DFT results

Sc2SnGeO7 in Cm by PBEsol -> average electron effective mass 0.51 mₑ
NiCoSe2 in R-3m by r2SCAN -> lowest optical phonon frequency at Γ (imaginary shown as negative) 93.60 cm^-1
HgSe in P4_2/mnm by r2SCAN -> cell volume per atom 31 Å3/atom; vs observed: HgSe (F-43m): volume 28.07 Å³/atom (diffraction)
FeBe3 in P4/mmm, +1.6% strain along [110], no Poisson relaxation by rev-vdW-DF2 (remark: not the ground state) -> total magnetic moment per atom 0.0 μB per atom
Cu2Ag in P-3m1 by r²SCAN+SOC -> cell volume per atom 13 Å3/atom
BaPtSe in P6_3/mmc by PBEsol -> elastic constant C44 30.11 GPa, Poisson's ratio (Voigt–Reuss–Hill average) 0.323, longitudinal wave velocity of the polycrystalline aggregate 3.489 km/s, vt (polycrystal) 1.784 km/s, θD from the mean sound velocity 203.7 K
MnPtNi4 in Cmmm, -1.5% uniaxial strain along [100] by SevenNet-l3i5 (machine-learned potential) -> cell volume per atom 12 Å3/atom
SrCdS2O8 in R-3 by PBEsol (remark: without LO-TO splitting) -> highest-frequency Γ mode without LO–TO splitting 1146 cm^-1
CdHgMg4S6 in P3m1 by PET-OMat-S (machine-learned potential) -> elastic constant C44 17.20 GPa, Poisson's ratio (Voigt–Reuss–Hill average) 0.348, longitudinal wave velocity of the polycrystalline aggregate 4.741 km/s, vt (polycrystal) 2.290 km/s, θD from the mean sound velocity 264.8 K
TiVSi2 in P2/m by LAK -> D(E) averaged from about 0.2 eV below to about 0.2 eV above EF 0.615 states/eV per atom, average Fermi velocity 3.856 10⁵ m/s
LiZrRuSb in F-43m by MS2 -> calculated smallest valence-to-conduction band gap at the same k-point 1.814 eV
GaAlBAs3 in Imm2 by HSE06 -> calculated bandgap energy 1.5 eV